DFT results

Compound  Symmetry  lab value  Method  Result
EuCmO$_{4}$  #166  -  r²SCAN  on-site magnetic moment m_Eu 5.93 μ_B; site-projected magnetic moment of curium 5.55 μ_B
Co2Rh4GaAl  P4/mmm  -  r²SCAN  on-site magnetic moment m_Rh 0.51 μ_B; on-site magnetic moment m_Ga -0.04 μ_B
AlMnCr$_{2}$  #99  -  r²SCAN  on-site magnetic moment m_Mn 3.22 μ_B; on-site magnetic moment m_Al -0.08 μ_B
Rb4AmO4  C2/m  -  r²SCAN  on-site magnetic moment m_Am 4.64 μ_B
BiEuSr$_{2}$Na$_{3}$Sb$_{2}$  #38  -  r2SCAN+rVV10  on-site magnetic moment m_Eu 6.96 μ_B
FeV5O12  P1  -  r2SCAN+U  on-site magnetic moment m_Fe 3.41 μ_B
Zn$_{6}$HfSc$_{5}$  #65  -  r²SCAN  on-site magnetic moment m_Hf 0.26 μ_B
VCrLi$_{4}$Te$_{2}$O$_{12}$  #1  -  r²SCAN  on-site magnetic moment m_Cr 2.35 μ_B; on-site magnetic moment m_V 0.04 μ_B
GaV4S8  F-43m  GaV4S8 (rhombohedral lacunar spinel, R3m): ordered moment = 0.22 μB (for V, 1.5 K, powder neutron diffraction)  r²SCAN  on-site magnetic moment m_V 1.15 μ_B
PaCs$_{2}$I$_{2}$Br$_{4}$  #12  -  r2SCAN+rVV10  on-site magnetic moment m_Pa 0.97 μ_B
Na2Li2MnO4  C2/m  -  r2SCAN+U  on-site magnetic moment m_Mn 2.69 μ_B
KCu2Cl4  Fddd  -  r2SCAN+rVV10  on-site magnetic moment m_Cu 0.34 μ_B; on-site magnetic moment m_Cl 0.07 μ_B
Ni$_{2}$Ag$_{4}$F$_{9}$  #15  -  r2SCAN+U  on-site magnetic moment m_Ni 1.72 μ_B
Tl3NpCl6  P21/c  -  r2SCAN+U  on-site magnetic moment m_Np 3.70 μ_B
FeCo7Ni4  P-1  -  r²SCAN  on-site magnetic moment m_Fe 2.96 μ_B
ordered Hf$_{0.5}$Zr$_{0.5}$Co$_{2}$  #216  -  r²SCAN  on-site magnetic moment m_Hf -0.29 μ_B; on-site magnetic moment m_Zr -0.34 μ_B; on-site magnetic moment m_Co 1.36 μ_B